DFT results

1. BaHfSb2O8 (C2/m): HISS calculated band gap 5.32 eV
2. AgReO4 (I-4): DD-r2SCANH calculated band gap 6.16 eV
3. Lu2AgC (R-3m): HSE06 hybrid DFT calculated band gap 0.00 eV
4. Li2MgHgF6 (R3): HSE06 hybrid DFT calculated band gap 5.00 eV
5. YTiC (P4/nmm): HSE06 hybrid DFT calculated band gap 0.00 eV
6. gamma-copper monobromide, external pressure of 1.5 GPa: HSE06 hybrid DFT calculated band gap 2.16 eV; vs observed: CuBr (cubic, F-43m) at ambient pressure: band gap = 2.94 eV (293 K)
7. Sc2PdAl6 (P-3m1): optB88-vdW calculated band gap 0.00 eV
8. L10 AuCu (P4/mmm): r2SCAN+SOC calculated band gap 0.00 eV
9. cubic cadmium(II) sulfide (F-43m), [001]–[110] shear strain: +4.5%: r2SCAN meta-GGA calculated band gap 1.44 eV; vs observed: unstrained CdS (sphalerite, F-43m): band gap = 2.42 eV (298 K)
10. HgIn2TeSe3 (Cm): r2SCAN meta-GGA calculated band gap 0.84 eV
11. CuAlC4N4 (P-43m): DD-r2SCANH calculated band gap 6.33 eV
12. RhPd (I41/amd): PBEsol+DMFT calculated band gap 0.00 eV
13. Co3Cu (P4/mmm): HSE06 hybrid DFT calculated band gap 0.00 eV
14. BaCaAg2As2 (P-3m1), (11-20) biaxial strain, ε = +1%: BEEF-vdW calculated band gap 0.00 eV
15. In4GeSb2S (I-42m): mBEEF calculated band gap 0.00 eV
16. CoNiGa2 (P4/mmm): OFR2 calculated band gap 0.00 eV
17. MgCd3S4 (P-4m2): HLE17 calculated band gap 2.59 eV
18. PtTiTe3S (P3m1): HSE06+D3(BJ) calculated band gap 0.00 eV
19. RuCoNiAl3 (P4mm), (110) biaxial strain, ε = +2%: HSE03 calculated band gap 0.00 eV
20. Ta3ZrVN5 (P3m1): r2SCAN+SOC calculated band gap 0.00 eV
21. CaMg2N2 (calcium magnesium nitride) (P-3m1), [0001] axis strained uniaxially by -0.75%: HSE06 hybrid DFT calculated band gap 3.31 eV; vs observed: unstrained CaMg2N2 (trigonal P-3m1): band gap = 3.2 eV (powder, 300 K, diffuse reflectance)
22. Ru5Ge (P-3m1), keeping the Fe5Ge lattice: HSE06 hybrid DFT calculated band gap 0.00 eV
23. Ba4SbICl4 (Cm), [010] axis strained uniaxially by +1.5%: TPSSh calculated band gap 2.36 eV
24. Ca2AuBi (Fm-3m), (001) biaxial strain, ε = -1.5%: HSE06 hybrid DFT calculated band gap 0.00 eV